At the PBE level, the (11-20) facet of ordered Ge0.5Sn0.5C (R3m) (6.8 Å film) shows a calculated energy band gap of 0.00 eV.
At the SevenNet-l3i5 (machine-learned potential) level, the (001) facet of rock-salt barium oxide (Fm-3m) (8.2 Å film) shows a surface energy γ of 0.34 J m-2.
Experiment gives MoS2 (P63/mmc) an electron affinity of 4 eV. According to r²SCAN, a 2D sheet of 3R-molybdenum disulfide (2 layers) (remark: doubtful) has a CBM depth below vacuum of 4.30 eV.
According to PBEsol, substitutional Au on the Ir site (Au_Ir) in A15 Mo3Ir (1 in 8) has a substitutional energy of 1.04 eV.
According to LDA, neutral antisite Cu on the Se sublattice (Cu_Se) in chalcopyrite copper gallium diselenide (32-atom cell, from the pure elements) (remark: doubtful: it includes the strain energy of another functional's geometry) has a formation enthalpy of 3.49 eV.
At the PBE+D3(BJ) level, substitutional Sb on the S site (Sb_S) in ordered CuS0.5Te0.5 (P4mm) (12.5% Sb) shows an electronic DOS in a window of about ±0.4 eV centered on the Fermi energy of 0.500 states/eV per atom.
According to PBEsol, In substituting for Mo in Mo (Im-3m) (1 in 32) has a substitutional energy of 0.87 eV.
According to HSE06@PBE, Ge2N2O (Cmc2_1) has a calculated smallest direct gap of 4.123 eV.
At the revPBE+D3(BJ) level, the (100) facet of K2HgO2 (I4/mmm) (5.8 Å film) shows a CBM depth below vacuum of 2.37 eV.
According to PBEsol, Mg substituting for In in antiperovskite Ti3InC (Pm-3m) (12.5% Mg) has a length of lattice vector a of 4.202 angstrom, an average bond length at the dopant site (12 nearest neighbors) of 2.983 angstrom and a change in cell volume per atom of 0.129 %.
When ZnF2 (P42/mnm) is measured, the volume is 11.56 Å³/atom (293 K, diffraction). At the PBEsol level, ZnF2 (zinc fluoride) (P6_222) shows a mean atomic volume of 22.3 A^3/atom.
At the LDA (VWN) level, a substitutional Sb dopant (Sb_Te) in trigonal tellurium (P3_121) (11.1% Sb) shows a calculated gap between the highest occupied and lowest unoccupied levels of 0.000 eV.